Simulation summary

At the r2SCAN level, hexagonal HfMoN2 (space group No. 187) (-2% biaxial strain in the (0001) plane) shows a lowest zone-centre optic mode frequency (negative when imaginary) of 115.3 1/cm.

Experimentally, MgH2 (alpha, rutile type, P42/mnm) has a refractive index of 1.96 (at 589.3 nm, along c, optical measurement). According to r2SCAN, γ-MgH2 (space group No. 60) (started as Pbcn) has a lowest zone-centre optic mode frequency (negative when imaginary) of 189.8 1/cm, a one-third of the trace of the high-frequency dielectric tensor of 3.708 and a long-wavelength refractive index n∞ averaged over polarisation directions of 1.926.